Simulation summary

formula  symmetry  system  theory  calculated lowest direct band-gap energy E_dir [eV]  observed
Pb2ScTaS6  C2/m, monoclinic  -  HSE  1.356  -
ordered Ge0.9375Si0.0625  Pm, monoclinic  uniaxial [010] strain of -4.5%  HSEsol  0.477  -
WZ aluminium arsenide  -  -  HSE  2.535  AlAs (F-43m): smallest direct gap 2.9 eV (300 K)
MgZn5O6  R3, rhombohedral  -  optB88-vdW  1.343  -
SrMgSe2  R-3m, rhombohedral  -0.75% (0001) biaxial strain  HSE06@PBE  3.394  -
K2PtCl4  P4/mmm  -  HSE06@PBE  3.411  -
W3MoS4Se4  Cm, monoclinic  -0.8% (100) biaxial strain  PBE0@PBE  2.430  -
Zn4Ta2O9  P-3c1, trigonal  +2% (10-10) biaxial strain  revPBE  3.445  -
tetragonal WO3  P4/ncc  -  revPBE  0.548  WO3 (P21/c): smallest direct gap 3.5 eV (direct optical gap, photoelectrochemical)
ordered Cd0.2Zn0.8Se  I-4m2, tetragonal  -  HSE  2.029  Cd0.2Zn0.8Se (alloy, zincblende, F-43m): band gap 2.37 eV (film, 300 K, spectroscopic ellipsometry)
ordered AlAs0.5Sb0.5  P-4m2, tetragonal  -  GGA-PBE  0.706  -
B1 zinc monoxide  -  +4.5% [110]/[001] shear strain  GGA-PBEsol  1.698  unstrained ZnO (P63mc): band gap 3.44 eV (0 K)